Calculated properties

According to LDA, Cl2HgO2SnSr [Cm] has a computed minimum direct band gap of 2.397 eV.

According to r²SCAN0, BiBr3Cl3HgNa [P1] has a computed minimum direct band gap of 5.149 eV.

At the DD-RSH-CAM level, ilmenite-type LiNbO3 shows a computed minimum direct band gap of 6.915 eV. As measured, LiNbO3 (R3c) has a smallest direct gap of 4.12 eV (optical absorption).

At the DD-RSH-CAM level, BaI6LaNa [P3] shows a computed minimum direct band gap of 4.676 eV.